Computed values

At the hybrid DFT (HSE06) level, CsICl2 (space group Pa-3) shows a theoretical electronic band gap of 3.75 eV.
According to hybrid DFT (HSE06), Na$_{4}$SnSe$_{4}$ (space group #114) has a theoretical electronic band gap of 2.46 eV. As measured, Na4SnSe4 (tetragonal) has a band gap of 2.17 eV (single crystal).
According to DFT (r2SCAN), YRhTe (space group F-43m) has a theoretical electronic band gap of 0.61 eV.
According to hybrid DFT (HSE06), batisite (Na$_{2}$BaTi$_{2}$Si$_{4}$O$_{14}$) (space group #46) has a theoretical electronic band gap of 5.33 eV.
According to hybrid DFT (HSE06), LiMgAlF$_{6}$ (space group #3) has a theoretical electronic band gap of 10.24 eV.
According to hybrid DFT (HSE06), SrGaPbH (space group #156) has a theoretical electronic band gap of 0.00 eV.
At the DFT (r2SCAN) level, Ra$_{2}$YTaO$_{6}$ (space group #225) shows a theoretical electronic band gap of 4.05 eV.
According to hybrid DFT (HSE06), Ba$_{2}$AgTeO$_{6}$ (space group #87) has a theoretical electronic band gap of 1.50 eV.
According to hybrid DFT (HSE06), MnPdF$_{6}$ (space group #225) has a theoretical electronic band gap of 3.07 eV.
According to hybrid DFT (HSE06), Tl$_{2}$HfI$_{6}$ (space group #128) has a theoretical electronic band gap of 2.87 eV.
At the DFT (r2SCAN) level, BaAu$_{4}$Ga$_{4}$ (space group #97) shows a theoretical electronic band gap of 0.00 eV.
According to hybrid DFT (HSE06), TlBrO$_{3}$ (space group #160) has a theoretical electronic band gap of 4.45 eV.
At the hybrid DFT (HSE06) level, PdSeS (space group #29) shows a theoretical electronic band gap of 0.45 eV. Experimentally, PdSeS (alloy, Pbca) has a band gap of 0.65 eV.
According to hybrid DFT (HSE06), pyrochlore Y2Ti2O7 (space group Fd-3m) has a theoretical electronic band gap of 4.50 eV.
At the hybrid DFT (HSE06) level, CoLiAsO4 (space group I-42d) shows a theoretical electronic band gap of 4.12 eV.
At the DD-r²SCANH level, NaLi$_{2}$F$_{3}$ (space group #36) shows a theoretical electronic band gap of 13.34 eV.